C₄H₅N₃O₅ (space group No. 2), at 1 GPa; DFT (LDA) (remark: doubtful); electron effective mass: 4.92 electron masses
CuMn2GeO6 (space group R3); DFT-r2SCAN; density of states within about 0.2 eV of the Fermi level: 0.523 states/eV per atom; spin polarisation near the Fermi level: 100 %; largest spin moment on one atom: 4.203 μB
BiMnF₆ (space group No. 148); DFT (LDA); magnetic moment: 0.50 μB per atom
cubic cadmium monosulfide (space group No. 216), +2% uniaxial strain along [110]; DFT-PBEsol; volume: 24.8 Å³ per atom; vs measured: unstrained CdS (F-43m): volume 24.81 Å³/atom (diffraction)
Hf2Ni2Au (space group P4/mbm); DFT-r2SCAN; lattice constant a: 6.963 Å; lattice constant c: 3.266 Å; density: 14.08 g/cm³; mean distance to the nearest neighbour: 2.566 Å; shortest distance from Au to its first shell of neighbours: 2.754 Å; longest distance from Au to its first shell of neighbours: 3.266 Å
carbonyl sulphide (space group No. 160); optPBE-vdW; formation energy: -0.68 eV per atom
LuScMn₄C₄ (space group No. 22), +2.4% biaxial strain in the (001) plane; PET-MAD-S 1.6 (machine-learned potential); energy relative to the unstrained cell: 12.03 meV/atom; mean in-plane stress, positive in tension: 7.541 GPa
Tl3Ga5C6 (space group Pm); DFT-HSE06 (remark: doubtful: it includes the strain energy of another functional's geometry); formation energy: 1.06 eV per atom